[GW (G0W0 from PBE)] MgZn2S3 (Cmc21): theoretical band gap = 3.90 eV
[HSE06 hybrid DFT] SrNi2ZnF8 (#65), (0 1 0) facet, 10.5-Å-thick slab: theoretical band gap = 5.34 eV
[r2SCAN meta-GGA] HfWSi2C4 (Cm): theoretical band gap = 0.00 eV
[HSE06 hybrid DFT] Zr2TiGaC (#63): theoretical band gap = 0.00 eV
[PBEsol+SOC] FeB2 (#194), (10-10) facet, 4.8-Å-thick slab: theoretical band gap = 0.00 eV
[HSE06 hybrid DFT] LaAg2Zn2, (100) film, ≈8-Å-thick layer with the outermost Ag substituted by Hg, indices in the ordered crystal's lattice basis: theoretical band gap = 0.00 eV
[HSEsol] IrSbAs (#14), (1 1 0) facet, 8.5-Å-thick slab: theoretical band gap = 0.00 eV; vs experiment: bulk IrSbAs (phase not stated): band gap = 0.4 eV (ceramic, thermal gap, approximate, from data up to 800 K, resistivity vs temperature)
[GGA-PBEsol] ScHfTaO6 (#102), (1 0 0) facet, 9.6-Å-thick slab: theoretical band gap = 3.65 eV
[PBEsol+DMFT] Mn2FeSn (#216): theoretical band gap = 0.00 eV
[GW (G0W0 from PBEsol)] SrCuSeF (#129): theoretical band gap = 2.11 eV; vs experiment: SrCuSeF (P4/nmm): band gap = 2.8 eV (film, UV-vis-NIR optical transmission)
[HSE06 hybrid DFT] YRuSn3 (#107), (1 0 0) facet, 7.0-Å-thick slab: theoretical band gap = 0.00 eV
[LAK] In2SnMoO8 (#65): theoretical band gap = 1.42 eV